Computed values

fcc Ar, P = 2 GPa
functional: LDA
volume: 26 Å³/atom

CsCl-type AsU
functional: HSE03
volume: 22 Å³/atom
experiment: AsU (Fm-3m): volume 23.96 Å³/atom (diffraction)

orthorhombic BaClSe (No. 71)
functional: HSE06
calculated band gap: 2.3 eV

tetragonal Mg$_{2}$O$_{8}$Sn$_{5}$Zn (No. 99)
functional: HSE06
calculated band gap: 1.4 eV

tetragonal Br$_{2}$Ca$_{3}$ClP (No. 123)
functional: HLE16
mean electronic relative permittivity: 3.989
long-wavelength refractive index (mean over directions): 1.997
birefringence (extraordinary less ordinary index): 0.029

tetragonal CoCr$_{13}$Ir$_{2}$ (No. 123)
functional: PBEsol
remark: doubtful
volume: 12 Å³/atom

Pb5SnS5Te (P3m1), -1% biaxial strain in the (0001) plane
functional: HSE03
calculated band gap: 0.2 eV

tetragonal Mn$_{2}$Ta$_{4}$VW (No. 123)
functional: PBEsol
volume: 15 Å³/atom

rhombohedral Au$_{2}$CuIn$_{4}$ (No. 166)
functional: PET-OMat-S (machine-learned potential)
elastic constant C44: 21.18 GPa
Poisson's ratio (Hill average): 0.399
longitudinal speed of sound in a polycrystal: 2.953 km/s
transverse speed of sound in a polycrystal: 1.212 km/s
elastic Debye temperature: 143.8 K

rhombohedral Bi$_{2}$GeSe$_{2}$Te$_{2}$ (No. 166), P = 4 GPa
functional: BLYP
density of states within about 0.2 eV of the Fermi level: 0.435 states/eV per atom

Fe2Co3Pt (P-3m1), +2.4% uniaxial strain along [0001]
functional: WC
net magnetic moment: 1.7 μB/atom

La3LuBiSb3 (Amm2), (001) plane strained biaxially by +1.5%
functional: r2SCAN
volume: 35 Å³/atom